DFT results

Crystal  Space group  Case  Theory  Remark  Result  experiment
TlGaBi₂  P3m1, #156  -  DFT (PBE)  -  formation energy 0.15 eV per atom  -
In2BN3  P3m1  -  DFT (r2SCAN)  -  density 6.288 g/cm³; mean distance to the nearest neighbour 1.858 Å; lattice constant a 3.266 Å; lattice constant c 16.15 Å; mean distance from the In site to its 4 nearest neighbours 2.105 Å  -
defect chalcopyrite ZnIn₂Se₄  -  (001) in-plane biaxial strain of -1%  HSE06@PBE  -  calculated band gap 1.68 eV  unstrained ZnIn2Se4 (defect chalcopyrite, I-4): band gap = 1.82 eV (photoelectric)
Ta₂TiRuO₈  P2/m, #10  -  SevenNet-l3i5 (machine-learned potential)  -  shear modulus (Hill average) 69.26 GPa; Young's modulus (Hill average) 188.7 GPa  -
Cs₂BiSbO₄  C2, #5  C2 site ordering, fraction of unlike pairs = 100%  MACE-MPA-0+D3(BJ) (machine-learned potential)  -  volume 23.7 Å³ per atom  -
GaSbI  P3̄m1, #164  -  vdW-DF-C09  -  volume 29.4 Å³ per atom  -
LiMnAs  P4/nmm  -  MACE-MPA-0 (machine-learned potential)  -  volume 14.9 Å³ per atom  -
rock-salt ScC  Fm-3m  -  rSCAN  -  volume 12.7 Å³ per atom  -
Rb₂Li₃CrO₄  Ibam, #72  -  PBE+U  -  lattice constant a 4.977 Å; lattice constant b 10.23 Å; lattice constant c 11.38 Å  -
rhombohedral Al4C3  R-3m  +2.4% biaxial strain in the (11-20) plane  SevenNet-l3i5 (machine-learned potential)  -  lowest optical phonon at the zone centre (negative if imaginary) 168.0 cm⁻¹  -
LaMn₂Si₂  I4/mmm, #139  uniaxial strain ∥ [110]: +4.5%, transverse dimensions constant  DFT (PBE)  -  net magnetic moment 0.75 μB per atom  unstrained LaMn2Si2 (ThCr2Si2 type, I4/mmm): saturation moment per atom = 0.616 μB (powder, 4.2 K, at 20 kOe, Faraday method)
RuPdGe2  P21  +2.4% biaxial strain in the (001) plane  DFT (PBE)  -  longest distance from Pd to its first shell of neighbours 3.124 Å; strain normal to the (001) plane -2.705 %  -
GeSiO₄  Pmn2₁, #31  (001) in-plane biaxial strain of +2.4%  MACE-MPA-0 (machine-learned potential)  -  volume 9.1 Å³ per atom  -
Hf2Si2PCl  P4mm  -  PET-OMAD-S (machine-learned potential)  -  elastic constant C44 87.38 GPa  -
NaScF4  R-3m  -  SevenNet-0 (machine-learned potential)  -  lowest optical phonon at the zone centre (negative if imaginary) 121.8 cm⁻¹  -
EuRu₂BP  Cmcm, #63  -  PBE+U  -  formation energy -0.44 eV per atom  -
anatase-type SnO₂  I4₁/amd, #141  -  DFT (r2SCAN)  -  volume 13.6 Å³ per atom  SnO2 (P42/mnm): volume = 11.91 Å³/atom (diffraction)
TiCoAl  P3m1, #156  -  PET-OMat-S (machine-learned potential)  -  elastic constant C11 164.0 GPa; elastic constant C12 49.09 GPa; elastic constant C13 86.30 GPa; elastic constant C33 224.2 GPa; elastic constant C44 33.23 GPa  -
InGaN₂  Cm, #8  (010) in-plane biaxial strain of -1.2%  PET-OMAD-S (machine-learned potential)  -  energy relative to the unstrained cell 3.471 meV/atom; mean in-plane stress, positive in tension -3.466 GPa  -
cubic perovskite NaMgF₃  -  -  PBE+D3(BJ)  -  shear modulus (Hill average) 45.44 GPa; Young's modulus (Hill average) 113.6 GPa; elastic constant C11 156.9 GPa; elastic constant C12 34.88 GPa; elastic constant C44 37.25 GPa  NaMgF3 (Pnma): shear modulus = 46.7 GPa (single crystal, Brillouin spectroscopy)
LaScO3  P3m1  at 3 GPa  DFT (PBEsol)  without LO-TO splitting  highest zone-center phonon frequency 583 cm⁻¹  -
HfTiO4  P-3m1  on the lattice of HfSiO4  DFT (PBE)  -  mean distance to the nearest neighbour 1.766 Å; mean distance from the Ti site to its 4 nearest neighbours 1.717 Å  -
HfZr₃O₈  I4̄2m, #121  pressure: 12 GPa  SevenNet-l3i5+D3(BJ) (machine-learned potential)  -  lowest optical phonon at the zone centre (negative if imaginary) 115.6 cm⁻¹  -
MoSn4S10  P-3m1  -  rVV10  -  volume 22.5 Å³ per atom  -
LiPdGa₆  P4/mmm, #123  at the lattice parameters of CePdGa₆  DFT (PBE)  -  density of states within about 0.2 eV of the Fermi level 0.311 states/eV per atom  -
Au₃AgSn₄  P2/m, #10  -  PET-OMat-S (machine-learned potential)  -  bulk modulus 69 GPa  -
CaCdAsI  Pmm2, #25  pressure: 1 GPa  DFT-LDA  -  volume 34.9 Å³ per atom  -
GeSi₃  P4̄m2, #115  (001) in-plane biaxial strain of -4.5%, no out-of-plane cell relaxation  PET-OMat-S (machine-learned potential)  -  energy relative to the unstrained cell 55.56 meV/atom; mean in-plane stress, positive in tension -10.27 GPa  -
Mn5Si3-type Ta₅Si₃  -  -  DFT (r2SCAN)  doubtful: the average over energy may be far from the value at the Fermi level itself, and can even change the other way  density of states within about 0.4 eV of the Fermi level 0.580 states/eV per atom  -
Sr₂GaMnO₅F  Pmmm, #47  [100]–[001] shear strain: +1.5%  DFT (PBE)  not the ground state; doubtful  density of states within about 0.2 eV of the Fermi level 0.096 states/eV per atom; spin polarisation near the Fermi level 71.83 %  -
ScInN₂  P4/mmm, #123  -1% uniaxial strain parallel to [110]  PET-MAD-S 1.6 (machine-learned potential)  -  volume 11.9 Å³ per atom  -
α-LiAlO2  R-3m  -1% biaxial strain in the (0001) plane  rigid-ion Morse (force field)  -  lowest optical phonon at the zone centre (negative if imaginary) 306.8 cm⁻¹  -